Simulation summary

Calculations on TiO2(B) in C2/m with optB88-vdW yield a cell volume per atom of 12 Å3/atom. As measured, TiO2 (P42/mnm) has a volume of 10.38 Å³/atom (diffraction).

Calculations on rhombohedral MoCuAl10 in R-3 with r2SCAN yield a cell volume per atom of 15 Å3/atom.

With PET-OMat-S (machine-learned potential), we obtain for tetragonal SrNbO2Se in P4/mmm a cell volume per atom of 18 Å3/atom.

Calculations on trigonal Cd4SSe2Te in P3m1 (-0.75% biaxial strain in the (0001) plane) with Stillinger-Weber (force field) yield a cell volume per atom of 28 Å3/atom.

Calculations on CuAu-ordered In0.5Ga0.5Sb (+2.4% uniaxial strain along [100]) with PBEsol yield a cell volume per atom of 32 Å3/atom.

With r2SCAN, we obtain for trigonal Te (-0.5% biaxial strain in the (0001) plane) a cell volume per atom of 36 Å3/atom. When unstrained Te (P3121) is measured, the volume is 34.00 Å³/atom (diffraction).

Calculations on trigonal LiGaSSe in P3m1 (+1% biaxial strain in the (0001) plane) with PBE+D3(BJ) yield a cell volume per atom of 21 Å3/atom.

With PBEsol, we obtain for rhombohedral Ba2HgGa2O6 in R-3m a cell volume per atom of 17 Å3/atom.

With PBE, we obtain for tetragonal CoNiSi4 in P4/mmm a cell volume per atom of 13 Å3/atom.

Calculations on tetragonal Pb2HfSnO6 in P4/mmm with PBE yield a cell volume per atom of 14 Å3/atom.

With PET-MAD-S 1.6 (machine-learned potential), we obtain for orthorhombic Ga3AlP3Sb in Pmm2 a cell volume per atom of 22 Å3/atom.

With PET-OMat-S (machine-learned potential), we obtain for WTi4C5 in R-3m (+2.4% uniaxial strain along [0001]) a cell volume per atom of 10 Å3/atom.

Calculations on wurtzite InN in P63mc with PBE yield a cell volume per atom of 16 Å3/atom. Measurements on it find a volume of 15.39 Å³/atom (diffraction).

Calculations on orthorhombic NaVTiO4 in Pnma with PBE+U yield a cell volume per atom of 12 Å3/atom.

With MACE-MPA-0 (machine-learned potential), we obtain for orthorhombic SnWO5 in Amm2 (-2% biaxial strain in the (010) plane) a cell volume per atom of 14 Å3/atom.

Calculations on Th2S3-type Ti2O3 with PBE yield a cell volume per atom of 9 Å3/atom. As measured, Ti2O3 (R-3c) has a volume of 10.53 Å³/atom (diffraction).

Calculations on C14 Laves phase ScRe2 with PET-MAD-S 1.6 (machine-learned potential) yield a cell volume per atom of 17 Å3/atom. Experimentally, ScRe2 (P63/mmc) has a volume of 17.23 Å³/atom (diffraction).

Calculations on tetragonal LaNbO4 in P-4m2 with PBE yield a cell volume per atom of 13 Å3/atom. Measurements on LaNbO4 (C2/c) find a volume of 13.95 Å³/atom (diffraction).

Calculations on monoclinic Cu2OSe in C2 with PET-OMat-S (machine-learned potential) yield a cell volume per atom of 15 Å3/atom.

With PBEsol, we obtain for alpha-Ga2O3 in R-3c (-2% uniaxial strain along [0001]) a cell volume per atom of 10 Å3/atom. When unstrained Ga2O3 (C2/m) is measured, the volume is 10.44 Å³/atom (273 K, diffraction).

With PET-OMat-S (machine-learned potential), we obtain for MnFe2Ni3 in P4/mmm a cell volume per atom of 11 Å3/atom.

With r2SCAN, we obtain for La2TiNiO6 in Fm-3m a cell volume per atom of 12 Å3/atom.

With EAM (force field), we obtain for orthorhombic Fe2Co3Pt in Cmmm (-2% uniaxial strain along [001]) a cell volume per atom of 11 Å3/atom.

Calculations on rhombohedral NaTiNBr in R3m (-1.5% biaxial strain in the (0001) plane) with PBEsol yield a cell volume per atom of 15 Å3/atom.

With PET-OMAD-S (machine-learned potential), we obtain for orthorhombic ScTaNb2Mn2 in Imm2 (at 5 GPa) a cell volume per atom of 15 Å3/atom.

Calculations on tetragonal Pt2CuAl in P4/mmm (+3% uniaxial strain along [110]) with LDA yield a cell volume per atom of 13 Å3/atom.

Calculations on cubic Laves phase CaIr2 with vdW-DF-cx yield a cell volume per atom of 18 Å3/atom.

Calculations on monoclinic In2BAlN4 in Pm with PBEsol yield a cell volume per atom of 12 Å3/atom.

With PBE, we obtain for TaWMo2 in P2/m a cell volume per atom of 16 Å3/atom.

Calculations on orthorhombic Pb3CdSn2S6 in Cmmm (-0.75% biaxial strain in the (100) plane) with MACE-MPA-0 (machine-learned potential) yield a cell volume per atom of 25 Å3/atom.

Calculations on monoclinic ordered Zr0.25Hf0.75Si in Pm with PBEsol yield a cell volume per atom of 17 Å3/atom.

Calculations on monoclinic Ta2NbMoC4 in Cm (+2.4% biaxial strain in the (001) plane) with PBE yield a cell volume per atom of 11 Å3/atom.